Calculated properties

We ran LDA on WNbS$_{3}$Te (P3m1) (biaxially strained by +0.8% in the ordered crystal's own (0001) plane) (remark: doubtful) and found that its density of states within about 0.4 eV of the Fermi energy is 0.418 states/eV per atom.
When CuAl (C2/m) is measured, the volume is 14.03 Å³/atom (diffraction). When CuAl (Pmmn) is calculated with GGA-PBE, the atomic volume is 13.8 Å^3/atom.
When LaNaO$_{2}$(001) surface (I4$_{1}$/amd) (11.4 Å thick film) is calculated with GGA-PBEsol, the electron affinity χ is 1.12 eV.
In experiments on bulk SnS2 (CdI2 type, P-3m1), the smallest direct gap is 2.88 eV (single crystal, forbidden direct transitions, optical absorption). We ran PBE0@PBE on a free-standing 2D crystal of 2H-SnS$_{2}$ (P$\bar{3}$m1) (3L) and found that its computed direct gap E$_{g}$,dir is 3.222 eV.